First-principles data

| Crystal | Symmetry | Case | Method | Valence band maximum below the vacuum level [eV] | expt. |
|---|---|---|---|---|---|
| Ga2NAs | R3m | (11-20) surface, 5.5 Å film | DFT (PBE) | 4.9 | - |
| (11-20)-oriented ordered Mg0.5Zn0.5Te surface | P3m1 | 8.8-Å-thick slab | DFT (PBEsol) | 5.6 | - |
| (010)-oriented ordered Ge0.5Sn0.5O2 surface | Cmmm | 13.1-Å-thick slab | HSE06@PBE | 8.8 | - |
| rutile TiO2 | P42/mnm | (001) surface, 7.4 Å film | HSE06 hybrid DFT | 6.6 | ionisation energy 7.36 eV (single crystal, (001) face, photoelectron spectroscopy) |
| (11-20)-oriented Al2Ga3P4As surface | R3m | 7.9-Å-thick slab | BLYP | 5.0 | - |
| α-platinum(IV) oxide | P-3m1 | freestanding sheet, layer count 4 | r²SCAN+D3(BJ) | 7.3 | - |
| (110)-oriented zinc-blende copper iodide surface | - | 10.6-Å-thick slab | DFT (PBEsol) | 4.6 | CuI (F-43m): ionisation energy 5.2 eV |
| (10-10)-oriented magnesium telluride surface | P6422 | 6.5-Å-thick slab | MS2 | 5.5 | - |